DFT results

In2Ga3N5 (R3m) (+0.5% uniaxial strain along [11-20]) was studied in r²SCAN, where its lattice parameter c equals 41.03 Å, its calculated density equals 6.445 g/cm3, its average nearest-neighbor distance equals 1.995 Å, its min. In–1NN distance equals 2.100 Å, its longest In–X distance (X = first-shell neighbor) equals 2.176 Å and its mean strain normal to the load axis equals -0.137 %.

Within r²SCAN, VCuAl (P4/nmm) (-1.5% biaxial strain in the (100) plane) is found to have a lattice parameter c of 8.309 Å, a calculated density of 5.999 g/cm3, an average nearest-neighbor distance of 2.500 Å, a min. Al–1NN distance of 2.531 Å, a longest Al–X distance (X = first-shell neighbor) of 3.119 Å and an out-of-plane strain normal to (100) of 1.678 %.

Within r²SCAN, O4 Pb3 (No. 135) (-1% isotropic strain within the (100) plane) is found to have a lattice parameter c of 6.579 Å, a calculated density of 8.683 g/cm3, an average nearest-neighbor distance of 2.193 Å, a min. Pb–1NN distance of 2.159 Å, a longest Pb–X distance (X = first-shell neighbor) of 2.341 Å and an out-of-plane strain normal to (100) of 1.594 %. Experiment gives unstrained O4 Pb3 (minium, P42/mbc) a = 8.815, c = 6.565 Å. Experiment gives unstrained O4 Pb3 (minium, tetragonal, P42/mbc) a density of 8.9 g/cm³.

Within r²SCAN, SrNiRuGe2 (I-4m2) (-0.8% biaxial strain in the (100) plane) is found to have a lattice parameter c of 11.09 Å, a calculated density of 7.086 g/cm3, an average nearest-neighbor distance of 2.564 Å, a min. Sr–1NN distance of 3.248 Å, a longest Sr–X distance (X = first-shell neighbor) of 3.456 Å and an out-of-plane strain normal to (100) of 0.517 %.

Au2 S2 Sr1 (No. 164) was studied in r²SCAN (remark: doubtful), where its lattice parameter c equals 7.265 Å.

tetragonal Cu2CdGeSe4 (-4.5% isotropic strain within the (100) plane) was studied in HSE06, where its lattice parameter c equals 10.66 Å, its calculated density equals 5.792 g/cm3, its average nearest-neighbor distance equals 2.413 Å, its min. Cd–1NN distance equals 2.657 Å, its longest Cd–X distance (X = first-shell neighbor) equals 2.657 Å and its out-of-plane strain normal to (100) equals 5.361 %. Measurements on unstrained Cu2CdGeSe4 (I-42m) find a = 5.747, c = 11.051 Å (powder X-ray diffraction). Measurements on unstrained Cu2CdGeSe4 (α, stannite type, I-42m) find a density of 5.45 g/cm³.

Within HSE06, Be1 O1 (No. 136) ([100] axis strained uniaxially by -2%) is found to have a lattice parameter c of 2.688 Å, a calculated density of 2.960 g/cm3, an average nearest-neighbor distance of 1.610 Å, a min. O–1NN distance of 1.610 Å, a longest O–X distance (X = first-shell neighbor) of 1.666 Å and a mean strain normal to the load axis of 0.498 %. In the lab, unstrained Be1 O1 (β, P42/mnm) shows a = 4.75, c = 2.74 Å. In the lab, unstrained Be1 O1 (β, tetragonal, P42/mnm) shows a density of 2.69 g/cm³ (theoretical density, high-temperature phase).

Co2 Hf2 Zn1 (No. 71) was studied in r²SCAN (remark: doubtful: two programs disagree under PBEsol), where its lattice parameter c equals 7.315 Å.

Ti5Mo4 (P-3m1) (-1.2% biaxial strain in the (10-10) plane) was studied in r²SCAN, where its lattice parameter c equals 7.850 Å, its calculated density equals 7.233 g/cm3, its average nearest-neighbor distance equals 2.504 Å, its min. Ti–1NN distance equals 2.488 Å, its longest Ti–X distance (X = first-shell neighbor) equals 3.261 Å and its out-of-plane strain normal to (10-10) equals 1.288 %.

Within rev-vdW-DF2, H2 I1 K1 (No. 11) (remark: doubtful) is found to have a lattice parameter c of 10.28 Å, a cell angle beta (conventional cell) of 96.00 deg and a mean bond length between the K site and its 2 nearest neighbours of 2.966 Å.

C8H6F3NO (No. 2) was studied in r2SCAN+D3(BJ) (remark: doubtful: two programs disagree under rVV10), where its lattice parameter c equals 11.26 Å.

Within PBEsol, Br1 Eu2 P1 (No. 166) ([11-20] axis strained uniaxially by +2%) is found to have a lattice parameter c of 20.76 Å, a calculated density of 6.429 g/cm3, an average nearest-neighbor distance of 2.923 Å, a min. Br–1NN distance of 3.114 Å, a longest Br–X distance (X = first-shell neighbor) of 3.130 Å and a mean strain normal to the load axis of -0.525 %. Measurements on unstrained Br1 Eu2 P1 (anti-NaFeO2 type, R-3m) find a = 4.385, c = 21.9 Å.